First-principles data

HSE gives Ag2MgSnS4 (No. 121) a computed direct band gap of 1.70 eV, a computed band gap including spin-orbit coupling of 1.68 eV, a mass density of 4.20 g/cc and a decomposition energy (negative if stable) of 14 meV/atom.

HSE predicts that corundum-type diindium trioxide (No. 167) has a computed direct band gap of 2.74 eV and a computed band gap including spin-orbit coupling of 2.73 eV. Experiment gives it a band gap of 3.0 eV (corundum type, approximate). Experiment gives In2O3 (cubic bixbyite, Ia-3) a band gap of 2.9 eV.

HSE gives ScAsO3 (No. 160) a computed direct band gap of 5.79 eV and a computed band gap including spin-orbit coupling of 5.65 eV.

HSE predicts that Dy2CdTe4 (No. 227) (remark: 4f levels left out) has a computed direct band gap of 0.62 eV.

HSE gives BiSbS3 (No. 62) a computed direct band gap of 1.84 eV.

HSE gives Lu2Be2GeO7 (P-421m) a computed direct band gap of 6.19 eV.

HSE predicts that Ba3SnO5 (No. 130) has a computed direct band gap of 3.29 eV and a computed band gap including spin-orbit coupling of 3.29 eV.

HSE predicts that ZnBeTe2 (No. 122) has a computed direct band gap of 2.86 eV.

HSE predicts that Ge2TeSe (No. 166) has a computed direct band gap of 0.53 eV.

HSE predicts that wurtzstannite Cu2HgGeS4 has a computed direct band gap of 1.24 eV, a computed band gap including spin-orbit coupling of 1.23 eV, a mass density of 5.43 g/cc and a decomposition energy (negative if stable) of -20 meV/atom. Measurements on it find a band gap of 1.6 eV (high-temperature orthorhombic) and a density of 5.526 g/cm³ (wurtz-stannite, 300 K, X-ray).

HSE gives NaBi5O8 (No. 2) a computed direct band gap of 3.24 eV and a computed band gap including spin-orbit coupling of 3.19 eV.

HSE predicts that Ag2Al2Te3S (No. 5) has a computed direct band gap of 2.16 eV.

HSE gives BiAl(BO3)2 (No. 148) a computed direct band gap of 5.79 eV and a computed band gap including spin-orbit coupling of 4.46 eV.

r2SCAN+U gives La2ZnNiO6 (No. 14) a computed direct band gap of 1.48 eV.

HSE predicts that zircon-type NbBO4 has a computed direct band gap of 4.31 eV.

HSE predicts that Ag2MgSiS4 (I-42m) has a computed direct band gap of 2.73 eV and a computed band gap including spin-orbit coupling of 2.63 eV.

HSE gives Li3SnB5O10 (No. 2) a computed direct band gap of 4.93 eV and a computed band gap including spin-orbit coupling of 4.88 eV.

HSE predicts that DyAsTe (No. 62) (remark: 4f levels left out) has a computed direct band gap of 0.58 eV and a computed band gap including spin-orbit coupling of 0.49 eV.

HSE predicts that Ag4SnSe5 (P21/c) has a computed direct band gap of 0.65 eV.

HSE predicts that BiTiNbO6 (P1) has a computed direct band gap of 3.74 eV and a computed band gap including spin-orbit coupling of 3.39 eV.

r²SCAN predicts that Rb2AgNbS4 (Fddd) has a computed direct band gap of 2.50 eV.

HSE gives Ba3Co(CN)3 (No. 176) a computed direct band gap of 1.75 eV and a computed band gap including spin-orbit coupling of 1.18 eV.

HSE predicts that K2SnTe5 (I4/mcm) has a computed direct band gap of 1.05 eV.

HSE gives PbPtS (No. 198) a computed direct band gap of 0.67 eV.

HSE gives Cs2ZrO3 (cesium metazirconate) (No. 63) a computed direct band gap of 5.42 eV.

HSE predicts that Ruddlesden–Popper Ba3Sn2O7 has a computed direct band gap of 3.95 eV, a mass density of 6.86 g/cc and a decomposition energy (negative if stable) of -1 meV/atom.

HSE gives CaLaMgTaO6 (Pc) a computed direct band gap of 5.97 eV, a computed band gap including spin-orbit coupling of 5.90 eV, a mass density of 6.47 g/cc and a decomposition energy (negative if stable) of -16 meV/atom.

HSE predicts that Na2AuSb (No. 63) has a computed direct band gap of 0.72 eV.

HSE gives delafossite copper(I) gallium oxide (No. 166) a computed direct band gap of 3.84 eV. In the lab, CuGaO2 (Pna21) shows a band gap of 1.47 eV (powder, diffuse reflectance absorption edge).

HSE predicts that CaMoO4 (P4/nbm) has a computed direct band gap of 4.37 eV and a computed band gap including spin-orbit coupling of 4.37 eV. Experimentally, CaMoO4 (tetragonal scheelite, I41/a) has a band gap of 4.5 eV (single crystal, optical absorption).

HSE predicts that In4GeS4 (No. 205) has a computed direct band gap of 2.01 eV, a computed band gap including spin-orbit coupling of 1.96 eV, a mass density of 4.66 g/cc and a decomposition energy (negative if stable) of -9 meV/atom.

HSE06+D3 gives CsPrHgSe3 (Cmcm) (remark: 4f levels left out) a computed direct band gap of 2.29 eV and a computed band gap including spin-orbit coupling of 2.18 eV.